## orthorhombic HfTa2CN2 [Immm]
r2SCAN+SOC results
mean atomic volume: 11.2 Å³/atom

## tetragonal BaLaS2F [P4/nmm], -0.5% biaxial strain in the (100) plane
PBEsol results
remark: without LO-TO splitting
maximum zone-center phonon frequency (no LO-TO splitting): 367 cm^-1

## In2Ga2PSb3 [P3m1], +0.8% uniaxial strain along [0001]
r2SCAN results
remark: without LO-TO splitting
maximum zone-center phonon frequency (no LO-TO splitting): 309 cm^-1

## tetragonal CuAgZnSiSe4 [I-4]
HSE06 results
formation energy: -0.50 eV atom⁻¹

## ScHfIrCu [F-43m]
HSE06 results
formation energy: -0.73 eV atom⁻¹

## orthorhombic Ti2MoSi6 [C222]
LDA results
DOS near E_F (about ±0.2 eV): 0.280 states/eV per atom

## triclinic MgSb4O8 [P-1], on the lattice of MgBi4O8
SCAN0 results
calculated direct band gap: 3.636 eV

## orthorhombic MgInZn2 [Cmmm]
HSE06 results
calculated band gap: 0.00 eV

## trigonal Zr3SSeTe4 [P3m1]
HSE06 results
remark: doubtful: it includes the strain energy of another functional's geometry
formation energy: -1.24 eV atom⁻¹

## rhombohedral Al2AsSb [R3m], +1% uniaxial strain along [0001]
r2SCAN results
mean atomic volume: 26.3 Å³/atom

## tetragonal Rb2CdF2I2 [I4/mmm]
HSE06 results
B_0: 12 GPa

## hexagonal strontium oxide [P6_3/mmc], on the lattice of BaO
r2SCAN results
remark: without LO-TO splitting
maximum zone-center phonon frequency (no LO-TO splitting): 266 cm^-1
observed: unstrained SrO (Fm-3m): highest zone-centre phonon = 227 cm⁻¹ (infrared dielectric response)

## tetragonal AgMgSn [I4mm], on the lattice of AgInSn
r2SCAN results
mean nearest-neighbor separation: 3.032 Å
average distance from the Mg site to its 12 nearest neighbors: 3.177 Å

## tetragonal Ag10CoNi [I4/mmm]
PET-OMat-S (machine-learned potential) results
B_0: 95 GPa

## Au4In2Sn3BiSb2 [I-42m]
MS1 results
formation energy: -0.17 eV atom⁻¹

## CoCuAl2 [Imm2]
RPA@r2SCAN results
remark: doubtful: it includes the strain energy of another functional's geometry
formation energy: -0.28 eV atom⁻¹

## Al2PSb [R3m], +1.2% biaxial strain in the (0001) plane
LAK results
mean atomic volume: 25.9 Å³/atom

## tetragonal SrCa3S4 [P4/mmm]
PBEsol results
lowest zone-center optical phonon frequency (negative if imaginary): 73.16 cm^-1
relative permittivity ε_r (electronic contribution, averaged over directions): 5.114
n_∞ (orientational average): 2.261
signed birefringence (n_ε − n_ω): 0.002

## monoclinic Ag2Ga2SeSTe2 [C2], +0.5% biaxial strain in the (001) plane
HSE06 results
calculated direct band gap: 1.399 eV
strain-induced change in total energy: 0.309 meV/atom
average in-plane normal stress (+ tensile, − compressive): 0.368 GPa

## wurtzite aluminum antimonide, +0.75% biaxial strain in the (0001) plane
PBEsol results
mean atomic volume: 29.5 Å³/atom
observed: unstrained AlSb (F-43m): volume = 28.86 Å³/atom (diffraction)

## orthorhombic W2Co3Al [Cmmm], -2.4% biaxial strain in the (001) plane
PET-OMat-S (machine-learned potential) results
mean atomic volume: 12.4 Å³/atom

## hexagonal MgHgI2 [P6_3/mmc]
PBEsol results
remark: without LO-TO splitting
maximum zone-center phonon frequency (no LO-TO splitting): 295 cm^-1

## tetragonal tungsten trisulfide [P4/ncc]
r2SCAN results
formation energy: -0.43 eV atom⁻¹

## orthorhombic Cs4PdPtH4 [Cmmm]
vdW-DF3-opt2 results
frequency of the highest optical mode at Γ in the computed cell: 1930 cm^-1
ΔH_mix relative to Cs2PdH2 (I4/mmm) and Cs2PtH2 (I4/mmm): -0.345 meV/atom